Computed values

| crystal | space group | system | theory | remark | result | experiment |
|---|---|---|---|---|---|---|
| BaAu2 | P6/mmm | - | r2SCAN | - | volume per atom 28.4 Å3/atom | volume 27.44 Å³/atom (diffraction) |
| HgSnAs | C2 | - | WC | - | calculated VBM–CBM gap 0.00 eV | - |
| Heusler Co2MnGa | Fm-3m | - | SCAN | - | density of states within about 0.2 eV of the Fermi energy 0.620 states/eV per atom; mean Fermi speed 2.350 10⁵ m/s; spin polarization ratio near the Fermi energy 27.01 %; maximum atom-resolved spin moment 2.839 μB | ordered moment 3 μB (L21, for Mn) |
| MgZnO2 | C2/m | - | HSE06 | - | calculated minimum direct energy gap 4.059 eV | MgZnO2 (alloy, P63mc): band gap 4.5 eV (film) |
| MgCd5ZnTe7 | R3m | -1% uniaxial strain along [11-20] | PBEsol | - | harmonic mean of the directional hole effective masses 0.193 m₀; ΔE vs. the undeformed cell 0.483 meV per atom; uniaxial stress (tension positive) -0.414 GPa | - |
| Ag2SnS2Te | Cmc21 | +1% uniaxial strain along [100] | PBEsol | - | volume per atom 26.3 Å3/atom | - |
| HfZr3O8 | R-3m | - | MACE-MPA-0 (machine-learned potential) | without LO-TO splitting | highest optical phonon frequency at Γ 648 cm⁻¹ | - |
| Bi2S2Te | R3m | - | rev-vdW-DF2 | - | lowest optical phonon frequency at Γ (imaginary shown as negative) 38.81 cm⁻¹ | - |
| Sr4PBr5 | C2/m | - | PBEsol | - | harmonic mean of the directional hole effective masses 0.808 m₀; arithmetic mean of the Voigt and Reuss shear moduli 10.33 GPa; Young's modulus (Voigt–Reuss–Hill average) 25.95 GPa; Voigt-Reuss-Hill Poisson ratio ν_VRH 0.257; speed of sound (longitudinal, polycrystalline) 2.904 km s⁻¹ | - |
| C6H6N2O4S | Cc | +0.75% shear strain between [001] and [010] | rVV10 | doubtful | electron band mass 6.02 m₀ | - |
| Co2PtPd | P4/mmm | +0.5% uniaxial strain along [001] | r2SCAN | - | magnetization M 1.20 Bohr magnetons per atom | - |
| AgZnCdTlS4 | Ama2 | - | CAM-B3LYP | doubtful: it includes the strain energy of another functional's geometry | energy relative to the ordered I-4 structure 12.01 meV per atom | - |
| Pb3NiO4 | R-3c | - | PBEsol | - | maximum atom-resolved spin moment 1.259 μB | - |
| CuAgP2O4 | P1 | on the lattice of CuAgAs2O4 | GW (G0W0@PBEsol) | - | calculated minimum direct energy gap 4.252 eV | - |
| ZrO2 | P42/nmc | +1.5% shear strain between [100] and [001] | rSCAN | doubtful | harmonic mean of the directional hole effective masses 1.540 m₀ | - |
| Pt5Ni4Ag | P4/mmm | - | EAM (force field) | - | arithmetic mean of the Voigt and Reuss shear moduli 53.51 GPa; Young's modulus (Voigt–Reuss–Hill average) 147.3 GPa; elastic stiffness constant C11 296.9 GPa; elastic stiffness constant C12 142.4 GPa; elastic stiffness constant C13 176.7 GPa; elastic stiffness constant C33 212.3 GPa | - |
| Rb2AuNiF6 | Fm-3m | - | LAK | - | density of states within about 0.2 eV of the Fermi energy 0.174 states/eV per atom; spin polarization ratio near the Fermi energy 100 %; maximum atom-resolved spin moment 1.532 μB | - |
| MoReS4 | P-6m2 | - | rMS-RPBEl | - | magnetization M 0.08 Bohr magnetons per atom | - |
| Li10SiP2Se12 | P4_2mc | - | HSE06 | - | calculated minimum direct energy gap 2.575 eV; harmonic mean of the directional hole effective masses 2.780 m₀ | - |
| CoNi | Pmma | - | HSE12 | - | density of states within about 0.2 eV of the Fermi energy 0.378 states/eV per atom; spin polarization ratio near the Fermi energy -50.49 %; maximum atom-resolved spin moment 2.204 μB | CoNi (Fm-3m): ordered moment 1.8 μB (for Co, neutron diffraction) |
| FeRu2Rh | I-4m2 | - | PBEsol | not the ground state | magnetization M 0.52 Bohr magnetons per atom | - |
| Ga5P4Sb | R3m | - | PBEsol | - | formation energy per atom -0.30 eV per atom | - |
| MgBeHg4S6 | Cm | - | r2SCANh | - | calculated VBM–CBM gap 1.63 eV | - |
| C4H7N3Te2 | P21/c | - | r2SCAN+rVV10 | doubtful: the cells may differ in a second way, such as a distortion that only some of them made, so their differences needn't come from the stated change | calculated VBM–CBM gap 0.74 eV | - |
| VTi2SiC4 | P3m1 | - | SCAN | doubtful: it includes the strain energy of another functional's geometry | formation energy per atom -0.18 eV per atom | - |
| Mg2Ir4InGe3 | P-4m2 | - | PET-OMat-S (machine-learned potential) | - | elastic stiffness constant C44 14.61 GPa; Voigt-Reuss-Hill Poisson ratio ν_VRH 0.426 | - |
| InGaAl2P2SbAs | Cm | -3% biaxial strain in the (010) plane | PBEsol | doubtful: the gap is so narrow that the bands may be inverted | electron band mass 0.31 m₀ | - |
| TiCr5Ge2 | P-4m2 | at 12 GPa | r2SCAN | - | volume per atom 11.7 Å3/atom | - |
| ZrTiN2 | C2 | -4.5% biaxial strain in the (010) plane, other dimensions held | HSE06 | - | density of states within about 0.4 eV of the Fermi energy 0.287 states/eV per atom | - |
| Ga7AlS8 | P3m1 | -1% biaxial strain in the (0001) plane | r2SCAN0 | - | calculated minimum direct energy gap 4.080 eV | - |
| LuTa3O9 | Pnma | - | MACE-MPA-0+D3(BJ) (machine-learned potential) | - | formation energy per atom -3.23 eV per atom | - |
| CaPtAl2 | Cmcm | on the lattice of BaPtAl2 | PBEsol | - | density of states within about 0.2 eV of the Fermi energy 0.522 states/eV per atom | - |